Calculations on A15 Ta3Sn (-1% (110) biaxial strain) with PBEsol yield a DOS near EF (about ±0.2 eV) of 1.101 states/eV per atom, an elastic strain energy of 2.397 meV atom⁻¹ and a mean in-plane stress (negative in compression) of -1.919 GPa. With HSE06, we obtain for Sc4Co2Cu (space group R-3m) a DOS near EF (about ±0.2 eV) of 0.466 states/eV per atom. With optB86b-vdW, we obtain for WCo2 (space group C2/m) a DOS near EF (about ±0.2 eV) of 1.106 states/eV per atom. Calculations on yttrium scandium indium antimonide (Y2ScInSb4) (space group I-4m2, #119) with GAM yield a DOS near EF (about ±0.2 eV) of 0.411 states/eV per atom. With PBEsol, we obtain for cesium potassium molybdenum bromide (CsKMoBr6) (space group F-43m, #216) a DOS near EF (about ±0.2 eV) of 0.598 states/eV per atom, a spin polarization near EF of 100 %, a modulus of rigidity (Hill average) of 6.09 GPa, an aggregate Young's modulus Y (VRH) of 15.87 GPa, an elastic stiffness coefficient c11 of 18.25 GPa and an elastic stiffness coefficient c12 of 11.06 GPa. With r2SCAN, we obtain for zirconium nickel oxide (Zr3NiO) (space group Cmcm, #63) a DOS near EF (about ±0.2 eV) of 0.663 states/eV per atom. With LDA, we obtain for Pd6NiBi intermetallic (space group P4/mmm, #123) a DOS near EF (about ±0.2 eV) of 1.465 states/eV per atom, a spin polarization near EF of -43.52 % and a largest local magnetic moment (spin contribution) of 0.686 μ_B. With HSE06, we obtain for FePdCu2 (space group I-4m2) a DOS near EF (about ±0.2 eV) of 0.265 states/eV per atom, a spin polarization near EF of -23.74 % and a largest local magnetic moment (spin contribution) of 3.408 μ_B. Calculations on nickel tin antimonide (Ni4SnSb) (space group P4mm, #99) (+3% shear, axes [001] and [110]) with HSE06 yield a DOS near EF (about ±0.2 eV) of 0.444 states/eV per atom, an elastic strain energy of -1.814 meV atom⁻¹ and a shear stress of -1.313 GPa. Calculations on A15 V3Pt (space group Pm-3n, #223) (+2% biaxial strain parallel to (001), zero out-of-plane strain) with MS-PBEl yield a DOS near EF (about ±0.2 eV) of 1.389 states/eV per atom. With PBEsol, we obtain for Mn3Fe2Co2 intermetallic (space group R3m, #160) (+1% (0001) biaxial strain) a DOS near EF (about ±0.2 eV) of 1.513 states/eV per atom, an elastic strain energy of 4.291 meV atom⁻¹ and a mean in-plane stress (negative in compression) of 6.710 GPa. Calculations on SnSTe (space group Aem2, #39) with LDA yield a DOS near EF (about ±0.2 eV) of 0.339 states/eV per atom. With r2SCAN-L, we obtain for neodymium copper oxide (Nd2CuO4) (space group I4/mmm, #139) a DOS near EF (about ±0.2 eV) of 0.773 states/eV per atom, a spin polarization near EF of 88.93 % and a largest local magnetic moment (spin contribution) of 2.699 μ_B. Experimentally, it has an ordered moment of 1.3 μB (for Nd, 0.4 K, neutron diffraction). Calculations on Fe3In (space group Pm-3n) with LDA yield a DOS near EF (about ±0.2 eV) of 0.660 states/eV per atom, a spin polarization near EF of -32.38 % and a largest local magnetic moment (spin contribution) of 2.363 μ_B. Calculations on Au3Cu4In2 intermetallic (space group C2/m, #12) (with the lattice vectors of Au3Ag4In2) with HSE06 yield a DOS near EF (about ±0.2 eV) of 0.276 states/eV per atom. With rVV10, we obtain for tin carbide (Sn2C3) (space group Imma, #74) (remark: doubtful: the k-mesh, or the interpolation on it, may be too coarse) a DOS near EF (about ±0.2 eV) of 0.372 states/eV per atom. With HSE06, we obtain for Ca2SnN2 (space group C2/m) a DOS near EF (about ±0.2 eV) of 0.072 states/eV per atom, a modulus of rigidity (Hill average) of 55.48 GPa, an aggregate Young's modulus Y (VRH) of 136.1 GPa, a VRH Poisson's ratio of 0.226, a longitudinal sound velocity vl (polycrystalline) of 5.876 km s⁻¹ and a transverse elastic wave velocity in the polycrystal of 3.495 km s⁻¹. Calculations on Ga4Se3S2 (space group C2/m, #12) with PBEsol yield a DOS near EF (about ±0.2 eV) of 0.199 states/eV per atom. With SCAN, we obtain for TiV5 intermetallic (space group P-3m1, #164) a DOS near EF (about ±0.2 eV) of 1.692 states/eV per atom. Calculations on Co3Au7 intermetallic (space group C2/m, #12) with r2SCAN-L yield a DOS near EF (about ±0.2 eV) of 0.558 states/eV per atom, a spin polarization near EF of -51.98 % and a largest local magnetic moment (spin contribution) of 1.869 μ_B. With WC, we obtain for hexagonal uranium disilicide (+1% (10-10) biaxial strain) a DOS near EF (about ±0.2 eV) of 1.815 states/eV per atom, a ⟨vF⟩ of 1.732 10⁵ m/s, a spin polarization near EF of 43.65 % and a largest local magnetic moment (spin contribution) of 1.282 μ_B. Calculations on CrZn3 (space group I4/mmm) with r2SCAN+rVV10 yield a DOS near EF (about ±0.2 eV) of 0.417 states/eV per atom, a spin polarization near EF of -16.25 % and a largest local magnetic moment (spin contribution) of 3.484 μ_B. Calculations on SrIr3Ga2 (space group P6/mmm) (+1.12% shear strain between [1-100] and [11-20]) with LDA (remark: doubtful) yield a DOS near EF (about ±0.2 eV) of 0.540 states/eV per atom. Calculations on CuAl2-type iron digermanide with rVV10 yield a DOS near EF (about ±0.2 eV) of 0.490 states/eV per atom, a spin polarization near EF of -8.48 %, a largest local magnetic moment (spin contribution) of 1.408 μ_B, a magnetocrystalline anisotropy energy E_MCA (positive favors an easy axis) of -0.128 meV atom⁻¹, a magnetocrystalline anisotropy energy density (positive for an easy axis) of -1.379 MJ/m³ and an orbital magnetic moment of the most magnetic element of 0.022 μ_B. Experiment gives FeGe2 (I4/mcm) an ordered moment of 1.2 μB (tetragonal Al2Cu type, for Fe).